L12 TaRh3 (space group Pm-3m); LDA; compression modulus: 308 GPa
TiTaRu2 (space group P4/mmm); SevenNet-l3i5 (machine-learned potential); compression modulus: 258 GPa
ordered AlP0.75As0.25 (space group R3m); GFN1-xTB (tight binding); compression modulus: 69 GPa
Sn3STe2 (space group P-3m1); PET-OMAD-S (machine-learned potential); compression modulus: 49 GPa
zinc-blende CdTe (space group F-43m); PBEsol; compression modulus: 42 GPa [experiment: bulk modulus = 42.5 GPa (zincblende, ultrasonic)]
B2 HfRu; LDA; compression modulus: 235 GPa
Hf2ZrTiN4 (space group P4mm); PBEsol; compression modulus: 276 GPa
calcium germanide CaGe (space group Cmcm); PET-OMAD-S (machine-learned potential); compression modulus: 48 GPa
Cu-Sn compound Cu3Sn (space group Pm-3m); PBEsol; compression modulus: 130 GPa [experiment: Cu3Sn (Pmmn): bulk modulus = 113.8 GPa (ultrasonic pulse-echo)]
LaZn5 (space group P6/mmm); PBEsol; compression modulus: 84 GPa
zinc-blende gallium phosphide; PBEsol; compression modulus: 85 GPa [experiment: bulk modulus = 88 GPa (zincblende)]
AlB2N3 (space group Cmc2_1); PET-OMAD-S (machine-learned potential); compression modulus: 290 GPa
CaNi2As2 (space group I4/mmm); PBEsol; compression modulus: 99 GPa
hafnium platinum silicide HfPtSi (space group F-43m), biaxially strained by +0.75% in the (111) plane; PBEsol; compression modulus: 168 GPa
AuAgIn (space group F-43m); PBEsol; compression modulus: 89 GPa
AlBPSb (space group P3m1); PET-OMAD-S (machine-learned potential); compression modulus: 87 GPa
ordered ZnTe0.5Se0.5 (space group P-4m2); PBEsol; compression modulus: 55 GPa
ordered Sc0.5In0.5N (space group P4/mmm), under +2.4% shear between [001] and [110]; PBEsol; compression modulus: 195 GPa
alpha-molybdenum monoboride; PBEsol; compression modulus: 329 GPa [experiment: bulk modulus = 311 GPa (powder, angle-dispersive X-ray diffraction in a diamond anvil cell)]
yttrium thallium selenide YTlSe2 (space group R-3m); PBEsol; compression modulus: 45 GPa
ordered K2Te0.25Se0.75 (space group Pm-3m); PET-OMAD-S (machine-learned potential); compression modulus: 16 GPa
yttrium cobalt boride YCo3B2 (space group P6/mmm); PET-OMAD-S (machine-learned potential); compression modulus: 208 GPa
ordered Ga0.5Al0.5N (space group R-3m); PBEsol; compression modulus: 248 GPa
epsilon-ZrH2 (space group I4/mmm); PET-OMAD-S (machine-learned potential); compression modulus: 128 GPa [experiment: bulk modulus = 119 GPa (body-centred tetragonal, powder, synchrotron X-ray diffraction in diamond anvil cell)]